Calculated properties

Formula & Symmetry & Functional & Atomic volume [Å^3/atom] & experiment \\
\hline
KAcTe$_{2}$ & Fm$\bar{3}$m & r2SCAN+rVV10 & 33.9 & - \\
Lu$_{5}$Fe$_{2}$O$_{12}$ & C2 & r2SCAN+U & 12.0 & - \\
pyrite-type osmium dioxide & - & DFT-r2SCAN & 9.7 & OsO2 (P42/mnm): volume 10.75 Å³/atom (diffraction) \\
Ge$_{3}$N$_{4}$ (germanium nitride) & C2/m & DFT-r2SCAN & 10.6 & - \\
KLi$_{2}$AlF$_{6}$ & P312 & DFT-r2SCAN & 13.0 & - \\
HfIr$_{3}$B$_{4}$ & P6$_{3}$/m & DFT-r2SCAN & 10.9 & volume 10.75 Å³/atom (diffraction) \\
Li$_{8}$MgGe & Pmm2 & DFT-PBE & 18.5 & - \\
MgSiF6 & P312 & DFT-r2SCAN & 10.6 & - \\
Li2USe2 & I4/mmm, no. 139 & DFT-PBE & 18.9 & - \\
Rb$_{3}$Ag$_{3}$Nb$_{2}$S$_{8}$ & C2 & r2SCAN+rVV10 & 27.6 & - \\
NaFeTcCl6 & C2, no. 5 & r2SCAN+U & 23.4 & - \\
Sr$_{3}$Cu$_{2}$O$_{5}$ & Immm & DFT-r2SCAN & 13.9 & - \\
LiMnFe$_{2}$O$_{4}$ & P$\bar{1}$ & r2SCAN+U & 9.7 & - \\
YCu3Se3 & R-3 & DFT-r2SCAN & 19.8 & - \\
KCd$_{4}$P$_{3}$ & Amm2 & DFT-r2SCAN & 25.7 & KCd4P3 (R-3m): volume 24.20 Å³/atom (200 K, diffraction) \\
WOF$_{4}$ (tungsten oxytetrafluoride) & P$\bar{1}$ & r2SCAN+D4 & 14.4 & WOF4 (C2/m): volume 14.86 Å³/atom (diffraction) \\